Simulation summary

H4CoO2BrCl (Cm) | PBE | total magnetic moment per atom: 0.33 Bohr magnetons per atom
NaLaHf₂Se₆ (Amm2, no. 38) | PBE | calculated density: 5.749 g/cc | ⟨dNN⟩: 2.680 Å | lattice constant a: 10.41 Å | b: 7.242 Å | length of lattice vector c: 7.604 Å | mean bond length between the Se site and its 2 nearest neighbours: 2.630 Å
hexagonal molybdenum phosphide | PBEsol | average volume per atom: 14.3 Å³ per atom [lab value: volume = 14.35 Å³/atom (diffraction)]
BaTiSe₂H₂ (Pmm2, no. 25) | PET-OMat-S (machine-learned potential) | Voigt–Reuss–Hill shear modulus: 39.38 GPa | Young's modulus (Voigt–Reuss–Hill average): 98.22 GPa
WNiAl2 (Fm-3m) | PBE | average volume per atom: 13.9 Å³ per atom
Sn₄S₅Se₂Te (Cm, no. 8), +1.5% (001) biaxial strain | r2SCAN | average volume per atom: 26.6 Å³ per atom
La₂VCo₁₆ (R3m, no. 160) | PBE | total magnetic moment per atom: 1.05 Bohr magnetons per atom
titanium tetrachloride (P2/c, no. 13) | PBE+D3(BJ) | average volume per atom: 24.8 Å³ per atom [lab value: TiCl4 (P21/c): volume = 29.62 Å³/atom (150 K, diffraction)]
EuSnN₂ (P3m1, no. 156), +0.8% (0001) biaxial strain | PBEsol | total magnetic moment per atom: 1.65 Bohr magnetons per atom
LaGa₂ (P6/mmm, no. 191), +1.5% (0001) biaxial strain | PBEsol (remark: doubtful) | wavenumber of the lowest-lying optical phonon at the Brillouin zone centre (negative if imaginary): 45.96 1/cm
TiMoCo₄ (P6̄m2, no. 187) | SevenNet-l3i5 (machine-learned potential) | wavenumber of the lowest-lying optical phonon at the Brillouin zone centre (negative if imaginary): 43.02 1/cm
LuPd₂ (I4/mmm, no. 139) | PBE | average volume per atom: 18.6 Å³ per atom